C6H14ClNO6 (P21): calculated and measured properties

Volume
- lab: 9.44 Å³/atom (295 K, diffraction)
- calculated, r²SCAN+rVV10: 8.67 Å³/atom